Computed values

crystal & space group & system & theory & remark & result & experiment \\
\hline
MoWSeS$_2$Te & - & freestanding sheet, uniaxial ε = +1.6% along the shortest lattice translation & GGA-PBEsol & - & transverse in-plane strain ε$_{trans}$ -0.319 % & - \\
ordered In$_{0.5}$Al$_{0.5}$P & P$\bar{4}$m2, #115 & - & PBEsol0 & doubtful: the step to a band edge, which was taken from another method's bands, may not hold here & computed E$_g$^dir 3.175 eV & In0.5Al0.5P (zincblende random alloy, F-43m): smallest direct gap = 2.6 eV (film, low-temperature optical absorption) \\